When a (010) slab of ordered Ta0.5Nb0.5P in Pmm2 (slab thickness = 11.6 Å) is calculated with DFT (PBEsol), the electronic density of states near the Fermi level (within about 0.2 eV) is 0.459 states/eV per atom.
When a (0001) slab of intermetallic BaPb3 in R-3m (slab thickness = 14.2 Å) is calculated with DFT (PBE), the computed band gap is 0.0 eV. Experiment gives bulk BaPb3 (R-3m) a band gap of 0 eV (a metal, no gap).
We ran MS2 on ordered Ga0.75Al0.25P0.5As0.5 in Cm and found that its computed band gap is 1.5 eV.
We ran DFT (PBEsol) on a (11-20) slab of wurtzite MgO (slab thickness = 9.9 Å) and found that its VBM depth below vacuum is 5.7 eV. Measurements on MgO (Fm-3m) find an ionisation energy of 6.7 eV (MIES).
When neutral H at an interstitial site in barium cadmium antimonide BaCd2Sb2 in P-3m1 (supercell of 30 atoms) is calculated with DFT (PBEsol), the largest displacement magnitude among host-lattice atoms is 0.242 Å.
We ran PET-OMat-S (machine-learned potential) on a neutral Ti vacancy in titanium nitride TiN in I4/mmm (32-atom supercell at -1% equibiaxial strain parallel to (001), N-rich growth conditions) and found that its formation energy E_f is -0.4 eV.
When a P dopant on a S site in tantalum indium sulfide TaInS2 in P3m1 (1 out of 18) is calculated with DFT (PBEsol), the energy of substitution is 1.5 eV.
When the (111) surface of Ag in Fm-3m (14.4 Å film) is calculated with SCC-DFTB (tight binding), the electronic density of states near the Fermi level (within about 0.2 eV) is 0.349 states/eV per atom.
When ordered YSc0.5In1.5AlN4 in Pm is calculated with DFT (r2SCAN) (remark: doubtful: it includes the strain energy of another functional's geometry), the E_mix (ref. YSc2AlN4 and YIn2AlN4, both R3m) is 13.57 meV atom⁻¹.
We ran DFT (PBE) on Pt3Pd3SiGe2 in P-6 (remark: doubtful: it includes the strain energy of another functional's geometry) and found that its E_mix (ref. PtPdSi and PtPdGe, both P-62m) is 6.532 meV atom⁻¹.
When a Ga dopant on a Si site (next to 4 Si and 4 Zr) in C49 ZrSi2 (+1.2% biaxial strain in the (001) plane, 1/20 doping) is calculated with DFT-LDA, the electronic density of states near the Fermi level (within about 0.4 eV) is 0.226 states/eV per atom.
We ran DFT (PBE) on a neutral Ta-on-Ti antisite (site 2 of 2) in TaTi3N4 in P-3m1 (32-atom cell) and found that its average outward movement of the atoms coordinating the defect site is 0.024 Å and its largest displacement magnitude among host-lattice atoms is 0.050 Å.
We ran DFT (PBEsol) on a neutral As vacancy (next to 1 Al and 3 B) in BAl3P2As2 in P3m1 (32-atom cell) and found that its total spin moment per cell is 1.005 μ_B and its largest local magnetic moment (spin contribution) is 0.157 μ_B.
We ran DFT (r2SCAN) on ordered Ta0.5Nb0.5WSi4 in P-1 and found that its ΔEf is -0.4 eV per atom.
When a (11-20) slab of magnesium scandium gallium oxide MgScGaO4 in R3m (slab thickness = 5.0 Å) is calculated with DFT (PBE), the E_surf is 1.2 J m-2.
When a (010) slab of ordered Hf0.5Zr0.5O2 in Pc (slab thickness = 10.1 Å) is calculated with HSE06@PBE, the electron affinity χ is 3.0 eV.
When a (111) slab of cesium hafnium chloride Cs2HfCl6 in Fm-3m (slab thickness = 17.8 Å) is calculated with HSE06@PBE, the electron affinity χ is 2.0 eV.
We ran DFT (PBEsol) on ZrWSi in P-62m (remark: doubtful) and found that its electronic density of states near the Fermi level (within about 0.4 eV) is 0.818 states/eV per atom.
We ran DFT (PBE) on the iridium platinum nickel silicide IrPt2NiSi4 in Pm and found that its electronic density of states near the Fermi level (within about 0.4 eV) is 0.270 states/eV per atom.
When MnPtSb in F-43m is calculated with DFT (PBE) (remark: doubtful: it includes the strain energy of another functional's geometry), the ΔEf is -0.3 eV per atom.
We ran DFT (PBEsol) on a neutral Hf vacancy in HfZr3CN3 in R3m (32-atom cell, chemical potentials of the pure elements) and found that its formation energy E_f is 3.6 eV.
When the indium gallium nitride InGa2N3 in Cmc2_1 is calculated with DFT (PBEsol), the mean atomic volume is 13 Å³ per atom.
We ran DFT (r2SCAN) on a (0001) slab of hcp Pd in P6_3/mmc (slab thickness = 6.8 Å) and found that its vacuum work function is 5.3 eV. As measured, Pd (Fm-3m) has a work function of 5.12 eV (given as minus the chemical potential of the bulk metal).
When the hafnium tungsten carbide Hf3W3C5 in Cm is calculated with LAK (remark: doubtful: it includes the strain energy of another functional's geometry), the ΔEf is -0.5 eV per atom.